Simulation summary

With vdW-DF, we obtain for Fe3N2 (I4/mmm) (spins ferromagnetic) (remark: doubtful: it includes the strain energy of another functional's geometry) a formation energy per atom of -0.06 eV/atom.
With BEEF-vdW, we obtain for Au3Sn (Fm-3m) a formation energy per atom of -0.03 eV/atom.
With revTPSS, we obtain for Sr3Y2MoO9 (P-3m1, #164) (remark: doubtful: it includes the strain energy of another functional's geometry) a formation energy per atom of -2.86 eV/atom.
With DFT-PBEsol, we obtain for LiAgPb2S3 (Cm, #8) a formation energy per atom of -0.58 eV/atom.
With SevenNet-l3i5 (machine-learned potential), we obtain for ordered Cs0.75K0.25O2 (C2, #5) a formation energy per atom of -0.85 eV/atom.
Calculations on V5AlC2 (P-6m2) with PET-OMAD-S (machine-learned potential) yield a formation energy per atom of -0.43 eV/atom.
Calculations on Li5PTe (P4/mmm) with RPA@r²SCAN yield a formation energy per atom of -0.89 eV/atom.
With RPA@PBEsol, we obtain for Fe3Al (I4/mmm) (spins ferromagnetic) (remark: doubtful: it includes the strain energy of another functional's geometry) a formation energy per atom of -0.13 eV/atom. In experiments on Fe3Al (Fm-3m), the formation enthalpy is -78 kJ/mol (assessed experimental data).
Calculations on HfZr3Pt4Pd8 (I4/mmm) with DFT-PBEsol yield a formation energy per atom of -0.94 eV/atom.
Calculations on VNi2Te6 (C2/m) with rVV10 yield a formation energy per atom of -0.15 eV/atom.
Calculations on Sr3Ag4Si2 (C2/m, #12) with optB88-vdW (remark: doubtful: it includes the strain energy of another functional's geometry) yield a formation energy per atom of -0.39 eV/atom.
Calculations on Ti2MoGe2Si4 (C222) with DFT-PBEsol yield a formation energy per atom of -0.56 eV/atom.